{"formula": "AlCrRh₄Ga₂", "sg": "No. 123", "case": "P = 12 GPa", "xc": "r2SCAN", "mean atomic volume [Å^3/atom]": 13}
{"formula": "Pb₃SnS₂Se₂", "sg": "No. 25", "xc": "optB86b-vdW", "mean atomic volume [Å^3/atom]": 27}
{"formula": "BaSrMgGa₂As₄", "sg": "No. 8", "xc": "PBEsol", "mean atomic volume [Å^3/atom]": 24}
{"formula": "Ir₃AgCu₂", "sg": "No. 156", "xc": "PBEsol", "mean atomic volume [Å^3/atom]": 14}
{"formula": "NaCl-type indium arsenide", "experimental value": "InAs (F-43m): volume 27.79 Å³/atom (diffraction)", "xc": "LDA", "mean atomic volume [Å^3/atom]": 22}
{"formula": "CoPt₆Pd₅", "sg": "No. 65", "xc": "EAM (force field)", "mean atomic volume [Å^3/atom]": 14}
{"formula": "NbHf2O6", "sg": "P42/mnm", "xc": "r2SCAN", "mean atomic volume [Å^3/atom]": 12}
{"formula": "C₁₁H₂₀P₂O₃", "sg": "No. 1", "xc": "rVV10", "mean atomic volume [Å^3/atom]": 10}